{"compound": "ScIn4Al3N8", "space_group": "Pm", "system": "on the lattice of ScGa4Al3N8", "method": "PBEsol", "direction-averaged hole mass mh (harmonic mean) [mₑ]": 0.739}
{"compound": "scandium niobate", "space_group": "P-4m2", "method": "PW91", "direction-averaged hole mass mh (harmonic mean) [mₑ]": 1.278}
{"compound": "Cd5S4Se", "space_group": "Imm2", "method": "PBEsol", "direction-averaged hole mass mh (harmonic mean) [mₑ]": 0.267}
{"compound": "Ga2AlAs3", "space_group": "Imm2", "system": "-1% biaxial strain in the (001) plane", "method": "revPBE", "direction-averaged hole mass mh (harmonic mean) [mₑ]": 0.149}
{"compound": "RbCaInP2", "space_group": "P-4m2", "method": "PBEsol", "remark": "doubtful", "direction-averaged hole mass mh (harmonic mean) [mₑ]": 3.685}
{"compound": "HfTi3O8", "space_group": "P-42m", "method": "r2SCAN", "direction-averaged hole mass mh (harmonic mean) [mₑ]": 1.580}
{"compound": "beta-silicon nitride", "space_group": "P6_3/m", "system": "uniaxially strained by -1.5% along [0001], zero transverse strain", "method": "PBE", "direction-averaged hole mass mh (harmonic mean) [mₑ]": 1.078}
{"compound": "Pb5S3Te2", "space_group": "R-3m", "system": "+0.8% biaxial strain in the (0001) plane", "method": "PBEsol", "direction-averaged hole mass mh (harmonic mean) [mₑ]": 0.117, "energy relative to the unstrained structure [meV/atom]": 0.799, "half-trace of the in-plane stress tensor (compression negative) [GPa]": 0.578}
{"compound": "InBN2", "space_group": "Amm2", "method": "r2SCAN+rVV10", "remark": "doubtful", "direction-averaged hole mass mh (harmonic mean) [mₑ]": 0.347}
{"compound": "GeSi5N8", "space_group": "Pm", "system": "uniaxial [010] strain of -1.5%", "method": "PBE", "remark": "doubtful", "direction-averaged hole mass mh (harmonic mean) [mₑ]": 1.206}
{"compound": "cubic cesium lead bromide", "method": "LAK", "direction-averaged hole mass mh (harmonic mean) [mₑ]": 0.220, "measured": "CsPbBr3 (Pnma): hole mass = 0.26 m_e (angle-resolved photoelectron spectroscopy)"}
{"compound": "AgBP2S6", "system": "two-dimensional crystal, biaxially strained in plane by -0.75%", "method": "PBEsol+D3", "remark": "doubtful: it relaxed to a cell whose proportions differ from the given one's by over 8%", "direction-averaged hole mass mh (harmonic mean) [mₑ]": 0.672, "energy relative to the unstrained structure [meV/atom]": 0.902, "avg. in-plane σ2D (tension > 0) [N/m]": -0.632}
{"compound": "Na6PbO5", "space_group": "I4mm", "method": "PBE", "direction-averaged hole mass mh (harmonic mean) [mₑ]": 3.252}
{"compound": "HfZrTiSiO8", "space_group": "P2", "system": "-1% biaxial strain in the (100) plane", "method": "r2SCAN", "remark": "doubtful", "direction-averaged hole mass mh (harmonic mean) [mₑ]": 2.712}
{"compound": "Ga5Al3N8", "space_group": "Cm", "method": "LDA", "direction-averaged hole mass mh (harmonic mean) [mₑ]": 0.534}
{"compound": "columbite titanium dioxide", "method": "GLLB-SC", "direction-averaged hole mass mh (harmonic mean) [mₑ]": 1.281, "measured": "TiO2 (anatase, I41/amd): hole mass = 0.8 m_e (298 K)"}
{"compound": "Ga8PAs6Sb", "space_group": "Pmm2", "system": "-1% isotropic strain within the (001) plane", "method": "PBEsol+D3(BJ)", "direction-averaged hole mass mh (harmonic mean) [mₑ]": 0.076}
{"compound": "K4Cl3Br", "space_group": "Pmmm", "system": "+2.4% isotropic strain within the (010) plane", "method": "LDA", "direction-averaged hole mass mh (harmonic mean) [mₑ]": 0.959, "energy relative to the unstrained structure [meV/atom]": 3.940, "half-trace of the in-plane stress tensor (compression negative) [GPa]": 1.038}
{"compound": "NaCu3S2", "space_group": "C2/m", "method": "PBE", "remark": "doubtful", "direction-averaged hole mass mh (harmonic mean) [mₑ]": 0.881}
{"compound": "Li2ZrWO6", "space_group": "R3", "method": "PW91", "direction-averaged hole mass mh (harmonic mean) [mₑ]": 2.218}
{"compound": "sodium indium tungstate", "space_group": "P2", "method": "r2SCAN", "direction-averaged hole mass mh (harmonic mean) [mₑ]": 2.540}
{"compound": "B5P3As2", "space_group": "R3m", "system": "+3% equibiaxial strain in (0001), other strain components zero", "method": "r2SCAN", "direction-averaged hole mass mh (harmonic mean) [mₑ]": 0.254, "energy relative to the unstrained structure [meV/atom]": 27.24, "half-trace of the in-plane stress tensor (compression negative) [GPa]": 11.23}
{"compound": "zinc indium selenide", "space_group": "Aem2", "system": "+1.2% isotropic strain within the (001) plane", "method": "SCAN", "direction-averaged hole mass mh (harmonic mean) [mₑ]": 0.383}
{"compound": "In2Ga3Al3N8", "space_group": "Pm", "system": "-1% isotropic strain within the (100) plane", "method": "LDA", "direction-averaged hole mass mh (harmonic mean) [mₑ]": 0.554}